{"formula": "α-niobium dioxide", "sg": "I41/a, tetragonal", "xc": "LDA", "G (polycrystalline average) [GPa]": 82.7, "isotropic Young's modulus [GPa]": 222, "aggregate Poisson's ratio": 0.343, "single-crystal elastic constant C11 [GPa]": 355, "single-crystal elastic constant C12 [GPa]": 123, "single-crystal elastic constant C13 [GPa]": 194, "experimental value": "shear modulus 97.7 GPa (tetragonal, 298 K, Hill average from single-crystal constants, ultrasonic pulse), Poisson's ratio 0.318 (tetragonal, 298 K, Hill average from single-crystal constants, ultrasonic pulse), C11 433 GPa (single crystal, 293 K), C12 93 GPa (low-temperature phase (distorted rutile), at low temperature), C13 171 GPa (low-temperature phase (distorted rutile), single crystal, low temperature)"}
{"formula": "PbAlO(BO3)", "sg": "Pnma", "xc": "RPBE", "volume [Å^3/atom]": 12.6, "experimental value": "volume 11.33 Å³/atom (diffraction)"}
{"formula": "tetragonal BaTiO3", "sg": "P4mm", "case": "on the r2SCAN structure", "xc": "an optimally tuned hybrid with spin-orbit coupling", "computed energy band gap [eV]": 3.53, "experimental value": "band gap 3.3 eV (tetragonal)"}
{"formula": "tetragonal CsO2", "sg": "I4/mmm", "xc": "r²SCAN", "E_f [eV per atom]": -0.94, "experimental value": "formation enthalpy -1 eV/atom (single crystal, 298 K)"}
{"formula": "Pt2Tm", "sg": "Fd-3m, cubic", "xc": "rVV10", "lattice parameter along the a axis [Å]": 7.719, "experimental value": "a = 7.556 Å (diffraction)"}
{"formula": "Mn2BaP2", "sg": "I4/mmm, tetragonal", "xc": "optB88-vdW", "G (polycrystalline average) [GPa]": 39.1, "isotropic Young's modulus [GPa]": 95.4, "aggregate Poisson's ratio": 0.221, "single-crystal elastic constant C11 [GPa]": 119, "single-crystal elastic constant C12 [GPa]": 24.7, "single-crystal elastic constant C13 [GPa]": 34.2}
{"formula": "TiBr2 (titanium dibromide)", "sg": "P-3m1, trigonal", "xc": "r²SCAN", "lattice parameter along the a axis [Å]": 3.832, "lattice constant c [Å]": 6.531, "experimental value": "a = 3.629, c = 6.492 Å (CdI2 type)"}
{"formula": "Cr2GaC (chromium gallium carbide)", "sg": "P63/mmc, hexagonal", "xc": "MS2", "K0 [GPa]": 150, "experimental value": "bulk modulus 188 GPa (powder, synchrotron XRD in a diamond anvil cell to 50 GPa)"}
{"formula": "Fe3Al2Si4", "sg": "Cmcm", "xc": "AM05", "lattice parameter along the a axis [Å]": 3.624, "lattice parameter b [Å]": 12.090, "lattice constant c [Å]": 9.955, "experimental value": "a = 3.669, b = 12.385, c = 10.147 Å (293 K, diffraction, on the paper's own axes)"}
{"formula": "CdTbCsSe3", "sg": "Cmcm, orthorhombic", "xc": "B3LYP", "lattice parameter along the a axis [Å]": 4.372, "lattice parameter b [Å]": 16.626, "lattice constant c [Å]": 11.415, "experimental value": "a = 4.261, b = 15.832, c = 11.11 Å (153 K, diffraction, on the paper's own axes)"}
{"formula": "C40 NbSi2", "sg": "P6222", "xc": "PBE+D3", "lattice parameter along the a axis [Å]": 4.750, "lattice constant c [Å]": 6.548, "experimental value": "a = 4.79, c = 6.58 Å (C40)"}
{"formula": "Heusler Rh2MnSn", "sg": "Fm-3m", "xc": "revPBE", "Rh spin moment [Bohr magnetons]": 0.00, "Mn spin moment [Bohr magnetons]": 3.82}
{"formula": "spinel cadmium chromium selenide", "xc": "r2SCAN+rVV10", "Cr spin moment [Bohr magnetons]": 2.94}
{"formula": "CaCuP2O7", "sg": "P21/c", "xc": "r²SCAN", "lattice parameter along the a axis [Å]": 5.233, "lattice parameter b [Å]": 8.035, "lattice constant c [Å]": 13.256, "∠(a, c) [°]": 111.72}
{"formula": "Heusler Co2MnSi", "sg": "Fm-3m", "xc": "BEEF-vdW", "E_f [eV per atom]": -0.45, "experimental value": "formation enthalpy -169.6 kJ/mol (powder, 298 K, high-temperature direct synthesis calorimetry)"}
{"formula": "CdYCsSe3", "sg": "Cmcm, orthorhombic", "xc": "optB86b-vdW", "computed energy band gap [eV]": 2.07, "experimental value": "optical gap 2.54 eV (for light along the 11.1 Å axis, at an unstated temperature, by optical absorption, on a single crystal)"}
{"formula": "ZnCa2Si2O7", "sg": "P-421m, tetragonal", "xc": "r2SCAN+rVV10", "crystal cohesive energy [eV per atom]": 6.01}
{"formula": "NaGe3P3", "sg": "Pmc21, orthorhombic", "xc": "BLYP", "E_f [eV per atom]": -0.21}
{"formula": "CeSn3", "sg": "Pm-3m", "xc": "r2SCANh", "volume [Å^3/atom]": 26.7, "experimental value": "volume 26.14 Å³/atom (diffraction)"}
{"formula": "1T-zirconium(IV) sulfide", "xc": "r2SCANh", "static relative permittivity": 27.8, "experimental value": "static permittivity 34.5 (CdI2 type, in the basal plane, 298 K, from oscillator fit to reflectance, infrared reflectance)"}
{"formula": "NaCl-type gadolinium arsenide", "xc": "revPBE", "net spin moment [μB per atom]": 3.50}
{"formula": "FeAl2O4 (iron(II) aluminate)", "sg": "Fd-3m, cubic", "xc": "LAK", "remark": "in its own antiferromagnetic order", "net spin moment [μB per atom]": 0.00}
{"formula": "YbKSiS4", "sg": "P21, monoclinic", "xc": "HSEsol", "computed smallest valence-to-conduction band separation at the same k-point [eV]": 2.07}
{"formula": "trirutile cobalt antimonate", "xc": "LDA", "E_f [eV per atom]": -1.52}
{"formula": "CdSb", "sg": "Pbca", "xc": "vdW-DF2", "lattice parameter along the a axis [Å]": 7.103, "lattice parameter b [Å]": 8.617, "lattice constant c [Å]": 8.967, "experimental value": "a = 6.471, b = 8.253, c = 8.526 Å (quoted from Almin, on the paper's own axes)"}
{"formula": "wurtz-stannite CdLi2GeS4", "xc": "PBE0", "lattice parameter along the a axis [Å]": 7.771, "lattice parameter b [Å]": 6.859, "lattice constant c [Å]": 6.401, "experimental value": "a = 7.737, b = 6.85, c = 6.369 Å (single crystal, 295 K, single-crystal X-ray diffraction, on the paper's own axes)"}
{"formula": "CsCl-type AgLa", "sg": "Pm-3m, cubic", "xc": "rev-vdW-DF2", "E_f [eV per atom]": -0.27}
{"formula": "tetragonal thallium indium diselenide", "sg": "I4/mcm, tetragonal", "xc": "vdW-DF2", "K0 [GPa]": 22}
{"formula": "zinc-blende cadmium sulphide", "xc": "revPBE+D3", "compressional wave velocity vp [km s⁻¹]": 4.00, "vT [km s⁻¹]": 1.70, "characteristic Debye temperature Θ [K]": 193, "experimental value": "CdS (P63mc): transverse speed of sound 1.8 km/s (300 K), Debye temperature 216 K (calorimetric, low-temperature limit, T = 0; Mn impurity present); CdS (hexagonal, point group 6mm, P63mc): longitudinal speed of sound 4500 m/s (single crystal, extensional mode)"}
{"formula": "OsSb2 (osmium diantimonide)", "sg": "Pnnm, orthorhombic", "xc": "HSEsol", "computed energy band gap [eV]": 0.81, "experimental value": "optical gap 0.21 eV (at 298 K, by diffuse reflectance)"}
{"formula": "MgCr2O4 (magnesium chromite)", "sg": "Cmcm, orthorhombic", "xc": "BLYP", "lattice parameter along the a axis [Å]": 2.883, "lattice parameter b [Å]": 9.641, "lattice constant c [Å]": 9.856, "experimental value": "a = 2.851, b = 9.489, c = 9.679 Å (powder, X-ray diffraction, on the paper's own axes)"}
{"formula": "Sb2O3 (antimony(III) oxide)", "sg": "Fd-3m, cubic", "xc": "PET-OMATPES (a learned potential that was trained on r2SCAN), at its own relaxed structure and not DFT's", "volume [Å^3/atom]": 17.4, "experimental value": "volume 17.34 Å³/atom (diffraction)"}